crystal, symmetry, system, functional, remark, result, lab value
As3GaO12TiTl2, Cc, -, DFT (r2SCAN), -, mass density 5.57 g/cm³; energy relative to competing phases 85 meV/atom; cohesive energy per atom 4.47 eV per atom, -
C4PaTh3, Cmmm, -, DFT (r2SCAN), -, magnetic moment per atom 0.00 μB per atom, -
thortveitite (scandium disilicate), -, -, r²SCAN+rVV10, -, bulk modulus B_0 175 GPa, -
N6NdPrW2, P2_1/m, -, r²SCANh, without LO-TO splitting, top zone-centre optical mode 983 1/cm, -
As4CdIn6Se4, F-43m, temperature: 300, "derived from AMSET without the carriers' screening of phonons (r²SCAN's bands fitted to HSE06's, with spin-orbit coupling), and from the phonons' Boltzmann equation (r²SCAN+rVV10)", -, "ZT_max (p-type, T = 600 K, κ_ph scaled from 300 K) 0.27", -
In2IrZn, P4_2/mnm, temperature: 300, DFT (r2SCAN), -, lattice thermal conductivity along [001] at 300 K obtained by solving the BTE with r2SCAN force constants 3.74 W m⁻¹ K⁻¹, -
AlInS4Zn, Imma, "bands: hse06, direction: fastest, kelvin: 300, field: 100, length: 50", ensemble Monte Carlo (on r²SCAN's valleys corrected by HSE06), -, electron drift mobility in the field direction from Monte Carlo simulation 180 cm²/Vs, -
KNaO14Si4Ta2(110) surface, Pc, -, DFT (r2SCAN), perhaps lowered by a distortion, surface energy per unit area 1.46 J/m^2, -
N6Ti7, R-3, spin-orbit: if heavy, r²SCAN with the coupling to phonons, -, "electronic heat capacity coefficient calculated with r2SCAN, after any correction for spin-orbit interaction 14.62 mJ/(mol K²)", -
AlITe, Pnma, -, r²SCAN+rVV10, -, modulus of elasticity in shear 7 GPa; modulus of elasticity 18 GPa, -
Ba4O16P4Zr, R-3m, -, hybrid DFT (HSE06), -, calculated smallest valence-to-conduction band separation at the same k-point 4.98 eV, -
terbium dodecaboride, Fm-3m, -, DFT (r2SCAN), -, "absolute ratio of negative- to positive-Grüneisen mode contributions to thermal expansion at 300 K, calculated with r²SCAN 1 %; mean linear thermal expansion coefficient at 300 K within the full quasi-harmonic approximation (r2SCAN) 4.1 ppm/°C", linear thermal expansion coefficient = 3.2 10⁻⁶/K
In3S4, Cmmm, -, DFT (r2SCAN), -, mass density 4.93 g/cm³; energy relative to competing phases 43 meV/atom; cohesive energy per atom 3.41 eV per atom; DOS at the Fermi level 0.13 per eV per atom, -
MgO6Sr2Te(11-20) surface, R-3, -, DFT (r2SCAN), -, surface energy per unit area 1.37 J/m^2, -
strontium gallate, Pmmn, -, PBE0, -, volume per atom 12.6 Å³/atom, SrGa2O4 (P21/c): volume = 14.42 Å³/atom (diffraction)
N3Nb3O, I-43m, -, DFT (r2SCAN), -, volume per atom 11.6 Å³/atom, -
Mg2Ti2KrF14, P-1, -, DFT (r2SCAN), -, mass density 2.88 g/cm³; energy relative to competing phases 24 meV/atom; cohesive energy per atom 4.46 eV per atom, -
Ga2O7Ti2, I4/m, -, DFT (r2SCAN), -, bulk modulus B_0 172 GPa, -
AsBeGaTe(10-10) surface, P3m1, -, r²SCAN+rVV10, -, surface energy per unit area 0.66 J/m^2, -
KO5TaTi, Pnma, -, hybrid DFT (HSE06), -, calculated smallest valence-to-conduction band separation at the same k-point 4.83 eV, -
CdZnSb2, Pca21, temperature: 300, DFT (r2SCAN), -, "largest principal value of the r2SCAN BTE lattice thermal conductivity tensor at 300 K 0.58 W m⁻¹ K⁻¹; isotopically pure average lattice thermal conductivity at 300 K (r2SCAN, BTE) 0.51 W m⁻¹ K⁻¹; 4ph scattering rate Γ_4ph normalised by the total rate for heat-carrying modes at 300 K (BTE with r2SCAN force constants) 33.9 %; Λ at κ_cum/κ_L = 0.5 (r2SCAN phonon BTE, 300 K) 23.0 nm; κ_ph,a (300 K, r2SCAN BTE) 0.54 W m⁻¹ K⁻¹; κ_lat,b (300 K, BTE, r2SCAN) 0.40 W m⁻¹ K⁻¹", -
Al4C4Th(01-11) surface, P-3m1, -, DFT (r2SCAN), -, surface energy per unit area 1.25 J/m^2, -
BIrMg, P6_222, -, DFT (r2SCAN), -, modulus of elasticity in shear 80 GPa; modulus of elasticity 210 GPa, -
BaO6W2, C2/m, -, r²SCAN+U, the magnetic order is undecided, magnetic moment per atom 0.22 μB per atom, -